DFT results

Task: estimate the HSE06@PBE result for MgKSb (P4/nmm) (-4.5% equibiaxial strain in (110), other strain components zero).
Answer: computed band gap 1.88 eV

Q: What does PBE0@PBE give for YAlO$_3$ (yttrium orthoaluminate) (R$\bar{3}$c)?
A: The computed band gap is 7.78 eV.

Task: estimate the LDA result for WSiO4 (F-43m).
Answer: computed band gap 0.00 eV

Q: What does PBE+D3 give for BiSb$_3$SeTe$_5$ (Cm) (biaxial ε$_∥$ = -4.5%, (100) plane) (remark: doubtful: so small a gap may close between the k-points)?
A: The computed band gap is 0.07 eV.

Experimentally, ZnMgO2 (alloy, P63mc) has a band gap of 4.5 eV (film).
Task: estimate the PBE result for ZnMgO$_2$ (P3m1) (biaxial ε$_∥$ = -0.8%, (0001) plane).
Answer: computed band gap 1.41 eV

Task: estimate the r²SCAN result for Mg3CdN2I2 (Cmm2) (+1.6% uniaxial strain along [010]).
Answer: computed band gap 1.30 eV

Q: What does AM05 give for LiNiP2O7 (C2) (+1.6% biaxial strain in the (100) plane)?
A: The computed band gap is 0.00 eV.

When GeFe2O4 (Fd-3m) is measured, the optical gap is 2.3 eV (spinel, single crystal, approximate, optical absorption edge).
Q: What does revPBE give for GeFe$_2$O$_4$ (Fd$\bar{3}$m)?
A: The computed band gap is 0.00 eV.

Experiment gives WTe2 (1T' monolayer, Pmn21) a band gap of 0.06 eV (monolayer, film, ARPES).
Task: estimate the PBE0@PBE result for 2H-tungsten ditelluride.
Answer: computed band gap 1.85 eV

Task: estimate the PBE+D3(BJ)+U result for tetragonal RbMg2AsS (I-4m2).
Answer: computed band gap 0.92 eV

Task: estimate the GLLB-SC result for InAl2PAs2 (Imm2) (+2.4% biaxial strain in the (010) plane).
Answer: computed band gap 1.98 eV

Task: estimate the HSE06 result for PbZrO3 (Pm-3m) (on the lattice of PbTiO3).
Answer: computed band gap 3.45 eV

Task: estimate the HSE06@PBE result for Mo$_3$WS$_3$Te$_5$ (Pm) (biaxial ε$_∥$ = -0.8%, (001) plane).
Answer: computed band gap 1.21 eV

Experimentally, unstrained TiO2 (rutile, P42/mnm) has a band gap of 3.05 eV (298 K).
Task: estimate the HSEsol result for rutile (titanium dioxide) (biaxial ε$_∥$ = +1.2%, (110) plane).
Answer: computed band gap 3.18 eV

As measured, AlGaO3 (alloy, R-3c) has a band gap of 6.45 eV (film, XPS energy-loss onset).
Q: What does PBE0@PBE give for AlGaO$_3$ (Cm) (external pressure of 20 GPa)?
A: The computed band gap is 6.24 eV.

Task: estimate the vdW-DF-cx result for rock-salt lanthanum arsenide (Fm$\bar{3}$m) (+4.5% equibiaxial strain in (001), other strain components zero).
Answer: computed band gap 0.00 eV